Computed values

crystal	symmetry	system	functional	remark	E$_{form}$ [eV atom⁻¹]	experiment
Pd$_3$Bi$_2$S$_2$	R$\bar{3}$m, rhombohedral	-	SevenNet-l3i5 (machine-learned potential)	-	-0.30	-
AlGa$_5$As$_6$	P31m, trigonal	-	PET-MAD-S 1.6 (machine-learned potential)	-	-0.46	-
Pb$_2$Si$_4$C$_3$Ge$_3$	P3m1, trigonal	-	rev-vdW-DF2	-	0.52	-
PdNiAuAg	Cm, monoclinic	-	GGA-PBE	-	0.06	-
Fe$_6$PdSn$_4$	R$\bar{3}$m, rhombohedral	-	PET-OMat-S (machine-learned potential)	-	0.06	-
Ba2ZrTiO6	Fm-3m	started as R3m	SevenNet-0 (machine-learned potential)	-	-3.20	-
CdSe$_2$O$_5$	C2/c, monoclinic	-	LDA	doubtful: it includes the strain energy of another functional's geometry	-1.13	CdSe2O5 (phase not stated): formation enthalpy = -827.7 kJ/mol, or -1.072 eV/atom (298 K, approximate, derived from dissolution enthalpy, acid solution calorimetry)
ZrSi$_2$N$_4$	P2$_1$/m, monoclinic	-	PET-OMAD-S (machine-learned potential)	-	-1.24	-
ordered BiSbS$_{1.5}$Te$_{1.5}$	Cm, monoclinic	-	LDA	doubtful: it includes the strain energy of another functional's geometry	-0.28	-
GeBi4Te7	P-3m1	-	rev-vdW-DF2	-	-0.21	formation enthalpy = -231.7 kJ/mol (298 K, EMF)
ordered Sc$_{0.4}$In$_{0.4}$Al$_{0.2}$N	I4mm, tetragonal	-	SCAN	doubtful: it includes the strain energy of another functional's geometry	-1.04	-
Sc6InAlN8	Pmmm	-	GGA-PBE	-	-1.48	-
SbAlP$_2$	R3m, rhombohedral	-	SCAN	doubtful: it includes the strain energy of another functional's geometry	-0.10	-
diindium trioxide	C2/m, monoclinic	-	revPBE	-	-1.34	In2O3 (Ia-3): formation enthalpy = -931.6 kJ/mol (298 K)
Mg$_2$ZnPd	Fm$\bar{3}$m, cubic	-	WC	-	-0.41	-
cubic barium zirconium oxide	-	started as P4mm	GGA-PBE	doubtful: it includes the strain energy of another functional's geometry	-3.28	formation enthalpy = -1780 kJ/mol (298 K, Barin's thermochemical tables)
IrPt	R$\bar{3}$m, rhombohedral	-	LDA	doubtful: it includes the strain energy of another functional's geometry	0.10	-
AgSnN	P63mc	-	SevenNet-0 (machine-learned potential)	-	0.36	-
BaTi$_3$O$_6$	P4/mmm, tetragonal	-	MACE-MPA-0 (machine-learned potential)	-	-2.80	-
Ni6SbTe2	I4mm	-	r²SCAN	doubtful: it includes the strain energy of another functional's geometry	-0.14	-
zinc manganese oxide	I4$_1$/a, tetragonal	-	r²SCAN	not the ground state	-2.00	ZnMn2O4 (hetaerolite, I41/amd): formation enthalpy = -1337 kJ/mol, or -1.9796 eV/atom (298.15 K)
SnSiO4	P-421m	-	LAK	-	-2.32	-
CdSn5O6	P4mm	-	rev-vdW-DF2	-	-1.32	-
CaNiV$_3$O$_{10}$	P$\bar{1}$, triclinic	-	PBE+U	-	-2.21	-